{"compound": "ZrTaC₂", "space_group": "#166", "method": "SCAN", "density of states within about 0.4 eV of the Fermi level [states/eV per atom]": 0.268}
{"compound": "GaAl4P4As", "space_group": "R3m", "system": "(11-20) surface, 7.8 Å film", "method": "AM05", "remark": "doubtful: it includes the strain energy of another functional's geometry", "surface energy [J/m²]": 0.9}
{"compound": "Mg₃ZnS₄", "space_group": "#65", "system": "neutral zinc vacancy, supercell of 32 atoms", "method": "PBEsol", "mean outward shift of the defect site's first shell of neighbours [Å]": 0.098, "largest shift of a host atom [Å]": 0.103}
{"compound": "CuPt-ordered InGaAs₂(112̄0)", "space_group": "#160", "system": "4.2 Å thick layer", "method": "PBE", "electron affinity [eV]": 3.7}
{"compound": "MgPb(100)", "space_group": "#51", "system": "16.0 Å thick layer", "method": "LDA", "remark": "doubtful: the k-mesh, or the interpolation on it, may be too coarse", "density of states within about 0.2 eV of the Fermi level [states/eV per atom]": 0.390}
{"compound": "Ti₃Co₂PtGeSi₂", "space_group": "#38", "method": "r2SCAN", "remark": "doubtful: it includes the strain energy of another functional's geometry", "energy of formation [eV per atom]": -0.8}
{"compound": "ZnBi₂O₆(001)", "space_group": "#136", "system": "14.9 Å thick layer", "method": "PBE", "mean distance to the nearest neighbour [Å]": 2.090, "distance between the film's outermost nuclei [Å]": 13.73, "shortest distance between two atoms [Å]": 2.008}
{"compound": "zuktamrurite (iron diphosphide)", "system": "neutral phosphorus vacancy, 24-atom cell, P-rich growth conditions", "method": "LDA", "remark": "doubtful: it includes the strain energy of another functional's geometry", "defect formation energy [eV]": 3.8}
{"compound": "wurtzite aluminum monophosphide(101̄0)", "system": "13.4 Å thick layer", "method": "PBEsol+D3", "ionization potential [eV]": 5.7}
{"compound": "rock-salt cadmium(II) sulfide(110)", "system": "9.5 Å thick layer", "method": "LDA", "remark": "doubtful: it includes the strain energy of another functional's geometry", "surface energy [J/m²]": 0.9}
{"compound": "Ge₂CO₂", "space_group": "#119", "method": "MACE-MPA-0+D3(BJ) (machine-learned potential)", "elastic constant C44 [GPa]": 50.91, "Poisson's ratio (Hill average)": 0.254}
{"compound": "CdZnO₂(112̄0)", "space_group": "#160", "system": "10.1 Å thick layer", "method": "SevenNet-0 (machine-learned potential)", "surface energy [J/m²]": 0.6}
{"compound": "1T-palladium ditelluride", "system": "neutral palladium vacancy, 27-atom cell, Te-rich growth conditions", "method": "PBE", "remark": "doubtful: it includes the strain energy of another functional's geometry", "defect formation energy [eV]": 0.7}
{"compound": "Pb₂STe(010)", "space_group": "#12", "system": "4.4 Å thick layer", "method": "HSE06@PBE", "computed band gap [eV]": 2.1}
{"compound": "galena (lead sulphide)", "method": "PBEsol", "volume [Å³ per atom]": 26, "experimental value": "volume = 25.91 Å³/atom (150 K, diffraction)"}
{"compound": "rock-salt LuBi", "space_group": "Fm-3m", "method": "vdW-DF-cx", "volume [Å³ per atom]": 29}
{"compound": "ZnPS₃", "space_group": "#12", "system": "2D form, 2-layer", "method": "HSE06@PBE", "electron affinity [eV]": 3.4}
{"compound": "NiRh₃Cu₂Al₂", "space_group": "#42", "method": "r2SCAN", "remark": "doubtful: it includes the strain energy of another functional's geometry", "energy of formation [eV per atom]": -0.3}
{"compound": "2H-GaCuO₂(101̄0)", "space_group": "#194", "system": "5.2 Å thick layer", "method": "HSE06+D3(BJ)", "computed band gap [eV]": 2.0, "experimental value": "bulk GaCuO2 (delafossite): optical gap = 3.6 eV (direct absorption edge)"}
{"compound": "ScPO4", "space_group": "I-4", "system": "(100) surface, 14.3 Å film", "method": "PBEsol", "ionization potential [eV]": 6.9}
{"compound": "ScAl5N6", "space_group": "Cm", "system": "C substituting for N (site 5 of 6), 1 in 18", "method": "PBEsol", "lattice constant a [Å]": 11.45, "lattice constant b [Å]": 3.196, "lattice constant c [Å]": 7.463, "mean distance from the doped site to its 4 nearest neighbours [Å]": 2.003, "change in volume per atom [%]": 0.752}
{"compound": "K2TiF6", "space_group": "P-3m1", "system": "neutral F vacancy, 27-atom cell", "method": "PBEsol", "mean outward shift of the defect site's first shell of neighbours [Å]": 0.178, "largest shift of a host atom [Å]": 1.015}
{"compound": "Mg₄CdS₅(100)", "space_group": "#119", "system": "8.1 Å thick layer", "method": "PW91", "electron affinity [eV]": 3.2}
{"compound": "TiTaC₂", "space_group": "#59", "system": "tungsten replacing titanium, site fraction 1/8", "method": "PET-OMat-S (machine-learned potential)", "substitution energy [eV]": 2.0}
{"compound": "rock-salt rubidium bromide(001)", "space_group": "#225", "system": "6.8 Å thick layer", "method": "LDA", "electron affinity [eV]": 1.1}
{"compound": "MnSe", "space_group": "C2/m", "system": "Sb substituting for Se, under +2% of biaxial strain in the (11-20) plane, 1 in 18", "method": "r2SCAN", "remark": "doubtful: it includes the strain energy of another functional's geometry", "substitution energy [eV]": 2.9}
{"compound": "lead dibromide", "space_group": "#64", "system": "2D form, 1 ML", "method": "rev-vdW-DF2", "ionization potential [eV]": 7.2}
{"compound": "InN", "space_group": "F-43m", "system": "(110) surface, 14.3 Å film", "method": "WC", "remark": "doubtful: it includes the strain energy of another functional's geometry", "surface energy [J/m²]": 1.4}
{"compound": "PdNiZn₂(110)", "space_group": "#47", "system": "6.5 Å thick layer", "method": "r2SCAN", "remark": "doubtful: it includes the strain energy of another functional's geometry", "surface energy [J/m²]": 1.5}
{"compound": "alpha-strontium disilicide", "system": "neutral hydrogen interstitial, 24-atom cell, Si-rich growth conditions", "method": "PBEsol", "remark": "doubtful", "defect formation energy [eV]": 0.2}
{"compound": "WVS₄", "space_group": "#12", "system": "2D form, 2-layer", "method": "PBE+rVV10L", "work function [eV]": 5.9}
{"compound": "dicesium telluride(001)", "space_group": "#62", "system": "17.1 Å thick layer", "method": "PET-MAD-S 1.6 (machine-learned potential)", "surface energy [J/m²]": 0.2}